Calculated properties

We ran r²SCAN on perovskite GdTiO3 and found that its atomic volume is 12 Å³ per atom.
We ran r2SCAN+rVV10 on GeOsSe [Pmn21] and found that its atomic volume is 17 Å³ per atom.
We ran r2SCAN+rVV10 on monoclinic VSbO5 [P2_1/c, No. 14] and found that its atomic volume is 11 Å³ per atom.
When tetragonal Li4CaIn2GeTe4S4 [P-42m, No. 111] is calculated with r²SCAN, the atomic volume is 27 Å³ per atom.
We ran r2SCAN+rVV10 on monoclinic Bi23MoAs8Se24 [Cm, No. 8] and found that its atomic volume is 29 Å³ per atom.
We ran r²SCAN on trigonal SmTa26C27 [P-3m1, No. 164] and found that its atomic volume is 11 Å³ per atom.
We ran r²SCAN on Li5Ti10B24 [P6/mmm] and found that its atomic volume is 10 Å³ per atom.
We ran r²SCAN on tetragonal KNaLaInPb4 [P4/mmm, No. 123] and found that its atomic volume is 31 Å³ per atom.
When cubic Mg3RuO4 [I-43m, No. 217] is calculated with r²SCAN, the atomic volume is 10 Å³ per atom.
When Na2Zn3Sn2S8 [P-4] is calculated with r²SCAN, the atomic volume is 24 Å³ per atom.
We ran r²SCAN on orthorhombic YbPtInGa [Cmc2_1, No. 36] and found that its atomic volume is 20 Å³ per atom.
In the lab, Co3O4 (Fd-3m) shows a volume of 9.43 Å³/atom (296 K, diffraction). When Co3O4 [Fd-3m] is calculated with r2SCAN+U, the atomic volume is 9 Å³ per atom.
Experimentally, LiInS2 (Pna21) has a volume of 22.43 Å³/atom (diffraction). When LiInS2 [R-3m] is calculated with r2SCAN+rVV10, the atomic volume is 19 Å³ per atom.
We ran r2SCANh on AgCu2O4 [C2/m] and found that its atomic volume is 12 Å³ per atom.
We ran r²SCAN on orthorhombic Ti6Mo2N9 [Immm, No. 71] and found that its atomic volume is 10 Å³ per atom.
We ran r²SCAN on orthorhombic Y3O3(BO3) [Cmc2_1, No. 36] and found that its atomic volume is 13 Å³ per atom.
Experiment gives Ca2Ta2O7 (Fd-3m) a volume of 12.67 Å³/atom (diffraction). When pyrochlore calcium pyrotantalate is calculated with HSEsol, the atomic volume is 13 Å³ per atom.
When Mn5AlB4 [Pmmm] is calculated with r²SCAN, the atomic volume is 10 Å³ per atom.
When orthorhombic NaGaOS [Cmc2_1, No. 36] is calculated with r2SCAN+rVV10, the atomic volume is 17 Å³ per atom.
We ran r2SCAN+rVV10 on Rb4AsBr3 [P21] and found that its atomic volume is 38 Å³ per atom.
When monoclinic Na3Lu2In(P2S6)3 [C2, No. 5] (spin polarization neglected) is calculated with r2SCAN+rVV10, the atomic volume is 23 Å³ per atom.
When monoclinic Zn2Al2Te5 [C2, No. 5] is calculated with r2SCAN+rVV10, the atomic volume is 30 Å³ per atom.
We ran r²SCAN on La2Au2Al [Immm] and found that its atomic volume is 25 Å³ per atom.
When triclinic ordered Li4Sr1.5Ca1.5Si2N6 [P1, No. 1] is calculated with r²SCAN, the atomic volume is 12 Å³ per atom.